{"compound": "Hf2GeTiO8", "space_group": "Cmmm", "method": "r2SCAN", "E_form [eV atom⁻¹]": -3.19}
{"compound": "AsSb3Se4Te2", "space_group": "No. 160", "method": "HSE06", "electron band mass [m_0]": 0.11}
{"compound": "Mg4Si3GeN8", "space_group": "P1", "system": "+1.2% uniaxial strain along [010]", "method": "PBEsol", "computed smallest valence-to-conduction band gap at the same k-point [eV]": 3.941}
{"compound": "CsRb2Na3As2", "space_group": "No. 166", "method": "r2SCANh", "computed VBM–CBM gap [eV]": 0.92}
{"compound": "Pt2CuZn5", "space_group": "No. 139", "method": "HSE06", "computed VBM–CBM gap [eV]": 0.00}
{"compound": "RbNa2H3", "space_group": "No. 71", "system": "uniaxially strained by +1.5% along [001]", "method": "HSE06", "computed VBM–CBM gap [eV]": 4.05}
{"compound": "Cs4RbCuO2Te", "space_group": "No. 123", "system": "[110], [001] shear strain component = +3.38%", "method": "r2SCAN", "elastic strain energy [meV per atom]": 0.731, "σ_shear [GPa]": 0.189}
{"compound": "NaLuO2", "space_group": "No. 160", "method": "B3PW91", "computed VBM–CBM gap [eV]": 5.48}
{"compound": "Ag3AuTe2", "space_group": "No. 155", "observed": "Ag3AuTe2 (cubic petzite, I4132): band gap 0.58 eV (powder, 300 K, UV-Vis-NIR diffuse reflectance)", "method": "PBEsol", "computed VBM–CBM gap [eV]": 0.80}
{"compound": "MoPt2-type WPt2", "system": "uniaxially strained by -1.5% along [100]", "method": "r2SCAN", "average volume per atom [Å³/atom]": 15.1}
{"compound": "BaRaCaSeO6", "space_group": "F-43m", "system": "on the lattice of BaRaCaTeO6", "method": "r2SCAN", "computed smallest valence-to-conduction band gap at the same k-point [eV]": 2.396}
{"compound": "MnRh2Al3", "space_group": "P4/mmm", "system": "+1.5% biaxial strain in the (001) plane, other dimensions held", "method": "PBEsol", "density of electronic states g(E) within roughly 0.2 eV on either side of the Fermi level [states/eV per atom]": 0.495, "spin polarisation near the Fermi level [%]": -61.82, "maximum local spin moment [Bohr magnetons]": 1.791, "elastic strain energy [meV per atom]": 8.022, "half-trace of the in-plane stress tensor (compression negative) [GPa]": 6.319}
{"compound": "Li2SrI4", "space_group": "No. 12", "method": "HSE06", "E_form [eV atom⁻¹]": -1.65}
{"compound": "CsCo2P2", "space_group": "No. 139", "method": "BLYP", "average volume per atom [Å³/atom]": 21.4}
{"compound": "Sc2ZrN3", "space_group": "No. 71", "method": "SevenNet-l3i5 (machine-learned potential)", "E_form [eV atom⁻¹]": -1.91}
{"compound": "Ta4NbWC3", "space_group": "P3m1", "method": "N12", "average volume per atom [Å³/atom]": 13.3}